Simulation summary

crystal  space group  system  method  result  experimental value
BaGa₂ZrO₆  #123  -  DFT-r2SCAN  formation energy -2.50 eV/atom  -
Au7Cu3  C2  -  SevenNet-l3i5 (machine-learned potential)  formation energy 0.01 eV/atom  -
D023 ZrAl₃  -  6 GPa  DFT-r2SCAN  density of states within about 0.2 eV of the Fermi level 0.244 states/eV per atom; melting point 2182 K  ZrAl3 (D0_23, I4/mmm) at ambient pressure: melting point 1577 °C, or 1850 K (congruent)
LaTe₃  #63  uniaxial strain ε = +2% along [010]  PBE+D3(BJ)  lattice constant a 4.372 Å; lattice constant b 26.53 Å; lattice constant c 4.365 Å; density 6.843 g/cm³; mean distance to the nearest neighbour 3.160 Å; shortest distance from Te to its first shell of neighbours 3.089 Å  LaTe3 (Cmcm): a = 4.392, b = 26.245, c = 4.417 Å (powder XRD, on the paper's own axes); unstrained LaTe3 (orthorhombic (pseudotetragonal), Cmcm): density 6.88 g/cm³
rock-salt NbC  #225  -  DFT-PBEsol  volume 11.0 Å³/atom  volume 11.16 Å³/atom (diffraction)
Au₂NaClBr₂  #156  -  DFT-r2SCAN  volume 23.6 Å³/atom  -
MnZn₃  #221  -  DFT (LDA)  volume 12.2 Å³/atom  -
ordered Ge₀.₂₅Si₀.₇₅  #156  2 GPa  revPBE  volume 21.0 Å³/atom  -
ordered CaCl₀.₄Br₁.₆  #85  -  DFT-PBE  calculated smallest direct gap 4.431 eV  -
Zn3S2Se  C222  +2.4% uniaxial strain along [010]  PET-MAD-S 1.6+D3(BJ) (machine-learned potential)  volume 18.6 Å³/atom  -
Cu₂PbSnTe₅  #156  -  DFT-r2SCAN  density of states within about 0.2 eV of the Fermi level 0.544 states/eV per atom  -
Ba₄Co₆MoO₁₆  #42  -  PBE+U  volume 18.4 Å³/atom  -
FePd  #166  -  revPBE  calculated band gap 0.00 eV  -
TaWSi₄  #65  -  RPBE  density of states within about 0.2 eV of the Fermi level 0.227 states/eV per atom  -
LuCo₆Ge₆  #191  -  DFT-PBE  density of states within about 0.4 eV of the Fermi level 0.713 states/eV per atom  -
Heusler TaRu₂Al  #225  -  DFT-PBE  density of states within about 0.2 eV of the Fermi level 0.030 states/eV per atom; shear modulus (Hill average) 137.1 GPa; Young's modulus (Hill average) 346.2 GPa; elastic constant C11 437.1 GPa; elastic constant C12 146.6 GPa; elastic constant C44 131.8 GPa  -
ordered Sc₀.₇₅Ga₀.₂₅N  #12  -  DFT-HSE06  calculated band gap 1.59 eV  -
InAl₂P₂As  #44  -  GFN1-xTB (tight binding)  shear modulus (Hill average) 28.06 GPa; Young's modulus (Hill average) 73.90 GPa; Poisson's ratio (Hill average) 0.317; Vickers hardness (empirical estimate) 4.236 GPa; longitudinal speed of sound in a polycrystal 5.322 km/s; transverse speed of sound in a polycrystal 2.755 km/s  -
PbTaNb2O6  Amm2  -  MACE-MPA-0 (machine-learned potential)  volume 13.5 Å³/atom  -
Fe₅Ni₃  #21  +2% (001) biaxial strain  DFT-PBEsol  net magnetic moment 1.83 μB/atom  unstrained Fe0.625Ni0.375 (alloy): saturation moment per atom 1.914 μB (2 K, mean moment, mainly fcc)
W₃Re  #123  -  rSCAN  volume 15.5 Å³/atom  -
Sc₂InN₃  #164  +1% (101̄0) biaxial strain  r²SCAN+D3(BJ)  hole mass (harmonic mean over directions) 0.438 m_e  -
TiTaS₂Te₂  #187  1 GPa  rev-vdW-DF2  density of states within about 0.2 eV of the Fermi level 0.838 states/eV per atom  -
cubic BaTiO3  Pm-3m  -  DFT (LDA)  calculated smallest direct gap 1.821 eV  band gap 3.41 eV (thermal gap from high-temperature equilibrium conductivity (above 600 C), conductivity minimum vs PO2)
Cd₂Sn₂SSe₃  #160  +2% (101̄0) biaxial strain  PET-MAD-S 1.6 (machine-learned potential)  energy relative to the unstrained cell 5.390 meV/atom; mean in-plane stress, positive in tension 1.560 GPa  -
InGa3O6  Cm  +3.6% biaxial strain in the (100) plane, other dimensions held  vdW-DF-C09  hole mass (harmonic mean over directions) 4.978 m_e  -
Cu₂Sb₂Se₅  -  2D form, biaxially strained in plane by +1%  WC  density of states within about 0.2 eV of the Fermi level 0.649 states/eV per atom  -
Ga₂AlAs₃  #156  -  DFT-PBE  calculated smallest direct gap 0.782 eV  -
CdIn2SnSb4  Cm  -0.75% biaxial strain in the (001) plane  DFT-PBEsol  longest distance from Cd to its first shell of neighbours 2.841 Å; strain normal to the (001) plane 0.708 %  -
rutile (TiO₂)  -  under +1.5% shear between [001] and [100]  HSE03  calculated band gap 3.10 eV  unstrained TiO2 (rutile, P42/mnm): band gap 3.05 eV (approximate)
KBaVO₃  #64  -  DFT-r2SCAN  largest spin moment on one atom 1.690 μB  -
PbHfO₃  #99  -  PBE+U  calculated smallest direct gap 2.679 eV  PbHfO3 (perovskite, Pbam): band gap 3.4 eV (optical measurement)